Simulation summary

Within GGA-PBE, the (10-11) surface plane of GST124 (GeSb2Te4) in R-3m, no. 166 (slab thickness = 3.7 Å) is found to have a work function of 4.91 eV.
the (100) ε-Cu3Sn surface in Pmmn, no. 59 (slab thickness = 8.5 Å) was studied in GGA-PBEsol, where its work function equals 4.69 eV.
Within GGA-PBEsol, the (010) HfTiN2 surface in Pmmn, no. 59 (slab thickness = 8.8 Å) is found to have a work function of 2.49 eV.
As measured, WTe2 (Pmn21) has a work function of 4.9 eV ((001) face, laser ARPES). A two-dimensional crystal of Td-tungsten ditelluride (2 monolayers) was studied in PBE+D3(BJ), where its work function equals 4.39 eV.
Within optB86b-vdW, a (110) thin film of PdZnAl (thickness ~8 Å, Ga replacing the outermost Zn atoms) is found to have a work function of 4.59 eV.
Within GGA-PBE, the (110) TiCo2Be surface in Fm-3m, no. 225 (slab thickness = 3.9 Å) is found to have a work function of 4.26 eV.
the (010) Ir3Pt surface in Pmmn, no. 59 (slab thickness = 3.8 Å) was studied in GGA-PBEsol, where its work function equals 5.87 eV.
The (111) surface plane of nickel diarsenide (NiAs2) in Fm-3m, no. 225 (slab thickness = 10.2 Å) was studied in DFT-LDA, where its work function equals 4.94 eV.
Within r2SCAN meta-GGA, the (001) surface of monoclinic CoSb2 in P21/c (5.8 Å film) is found to have a work function of 4.31 eV.
A two-dimensional crystal of HfZrSe3Te in P21/m, no. 11 (2 monolayers) was studied in PBE+D3(BJ), where its work function equals 5.04 eV.
As measured, HfC (Fm-3m) has a work function of 3.47 eV (298 K). Within DFT-LDA, the (001) surface of rock-salt HfC in Fm-3m (11.5 Å film) is found to have a work function of 4.53 eV.
the (110) MnFeNi2 surface in P4/mmm, no. 123 (slab thickness = 7.4 Å) was studied in GGA-PBEsol, where its work function equals 4.11 eV.